DFT results

crystal & symmetry & case & theory & remark & result & measured \\
\hline
orthorhombic LaAuSe$_2$ & Pnnm & - & DFT-r2SCAN & without LO-TO splitting & top zone-centre optical mode 227 cm⁻¹ & - \\
delta-Al$_3$Ni$_2$ & - & uniaxial strain ε = -3% along [11$\bar{2}$0] & DFT-r2SCAN & - & lowest optical phonon frequency at Γ (imaginary shown as negative) 207.5 cm⁻¹ & - \\
rhombohedral LiSnAs & R$\bar{3}$m & -3% biaxial strain parallel to (10$\bar{1}$0) & SOGGA & without LO-TO splitting & top zone-centre optical mode 366 cm⁻¹ & - \\
ZrNbZn6 & P4/mmm & - & optB88-vdW & - & electronic DOS in a window of about ±0.2 eV centered on the Fermi energy 0.521 states/eV per atom & - \\
orthorhombic ordered Hf$_{0.25}$Zr$_{0.75}$Ag$_2$ & Immm & - & DFT-PBEsol & - & electronic DOS in a window of about ±0.4 eV centered on the Fermi energy 0.510 states/eV per atom & - \\
Sn3GeO8 & P-4m2 & -1% biaxial strain in the (110) plane & PET-OMat-S+D3(BJ) (machine-learned potential) & - & V/N 13 Å³ per atom & - \\
ScTiRuFe & F-43m & - & DFT-r2SCAN & doubtful & electronic DOS in a window of about ±0.2 eV centered on the Fermi energy 0.855 states/eV per atom; mean carrier speed at the Fermi energy 3.472 10⁵ m/s; spin polarization P close to the Fermi level -61.83 %; max. atomic spin moment m$_s$ 1.741 μ_B & - \\
TaWIr6 & P-6m2 & - & DFT-PBEsol & - & C$_{33}$ 723.1 GPa; C$_{44}$ 190.5 GPa; ν$_{VRH}$ 0.257; longitudinal wave velocity of the polycrystalline aggregate 5.497 km s⁻¹; shear sound speed (polycrystalline) 3.143 km s⁻¹; Debye temperature from elastic constants 426.7 K & - \\
tetragonal Li$_3$SbTe$_4$ & I$\bar{4}$2m & - & MACE-MPA-0 (machine-learned potential) & without LO-TO splitting & top zone-centre optical mode 353 cm⁻¹ & - \\
cubic molybdenum (Mo) & Im$\bar{3}$m & - & MS-PBEl & - & V/N 16 Å³ per atom & volume = 15.58 Å³/atom (diffraction) \\
In2SbTe & P4/mmm & - & DFT-r2SCAN & - & electronic DOS in a window of about ±0.2 eV centered on the Fermi energy 0.304 states/eV per atom; mean carrier speed at the Fermi energy 10.62 10⁵ m/s & - \\
monoclinic TiSnS$_2$Se$_2$ & Pm & external pressure of 6 GPa & OFR2 & - & electronic DOS in a window of about ±0.2 eV centered on the Fermi energy 0.228 states/eV per atom & - \\
orthorhombic Hf$_3$InN & Pmmm & - & DFT-PBEsol & - & lowest optical phonon frequency at Γ (imaginary shown as negative) 90.34 cm⁻¹ & - \\
Sc2HfTe4 & Cmmm & - & SevenNet-0 (machine-learned potential) & - & lowest optical phonon frequency at Γ (imaginary shown as negative) -35.73 cm⁻¹ & - \\
In2Al3As5 & R-3m & - & MACE-MPA-0 (machine-learned potential) & - & E$_{form}$ -0.1 eV/atom & - \\
Ni2Bi & Fd-3m & - & DFT-HSE06 & - & magnetization M 0.3 μB per atom & - \\
orthorhombic Hf$_2$SnTiO$_8$ & Cmm2 & - & DFT-PBEsol & - & V/N 12 Å³ per atom & - \\
TiW2Mo2C5 & P3m1 & - & MACE-MPA-0 (machine-learned potential) & - & V/N 10 Å³ per atom & - \\
rhombohedral Sn$_3$AsO$_4$F$_3$ & R3 & - & vdW-DF2 & - & hole eff. mass (directional harmonic avg.) 2.392 m0 & - \\
cubic LiZrRhSn & F$\bar{4}$3m & - & MS2 & - & electron effective mass 2.59 m0 & - \\
monoclinic TlIn$_2$H$_3$F$_6$ & C2/m & - & DFT (LDA) & doubtful: it includes the strain energy of another functional's geometry & mixing energy relative to TlHF$_2$ and InHF$_2$ in the R$\bar{3}$m structure -0.380 meV atom⁻¹ & - \\
tetragonal ordered Hf$_{0.5}$Zr$_{1.5}$Pd & P4mm & - & DFT-r2SCAN & - & E$_{form}$ -0.5 eV/atom & - \\
orthorhombic La$_2$AsSe & Pmmn & - & PET-OMAD-S (machine-learned potential) & without LO-TO splitting & top zone-centre optical mode 154 cm⁻¹ & - \\
PbGe3 & P-4m2 & - & PET-OMat-S (machine-learned potential) & - & E$_{form}$ 0.2 eV/atom & - \\